Calculated properties

PBE0@PBE run on alpha-aluminum oxide(0001) surface (space group R-3c, #167), 4.4 Å film finished: computed smallest direct gap = 5.792 eV [lab value: bulk Al2O3 (α, R-3c): band gap = 8.8 eV (direct)]
HSE06 run on antimony(III) telluride (Sb2Te3) (space group R-3m, #166), atomically thin sheet, 3 layers finished: computed smallest direct gap = 0.414 eV
HSE06 run on ZrSiC2 (space group R3m), (11-20) surface, 9.9 Å film finished: computed smallest direct gap = 1.595 eV
PBE run on 4H-silicon carbide (space group P6_3mc, #186) finished: computed smallest direct gap = 3.353 eV [lab value: SiC (3C, F-43m): smallest direct gap = 6.0 eV (298 K)]
HSE06@PBE run on CaMg2Sb2 (space group P-3m1, #164) finished: computed smallest direct gap = 1.985 eV
HSE06@PBE run on boron nitride (BN) (space group Fmm2, #42) finished: computed smallest direct gap = 5.901 eV [lab value: BN (hexagonal layered, P63/mmc): smallest direct gap = 6.36 eV (film, 300 K, photocurrent excitation spectroscopy)]
r2SCAN+D3(BJ) run on In2AlAsSb2 (space group Imm2, #44) finished: computed smallest direct gap = 0.418 eV
PBEsol run on GaAl2N3(0 1 0) surface (space group Imm2, #44), 9.4 Å film finished: computed smallest direct gap = 2.444 eV [lab value: GaAl2N3 (alloy, P63mc): band gap = 4.87 eV (film, optical transmittance and reflectance)]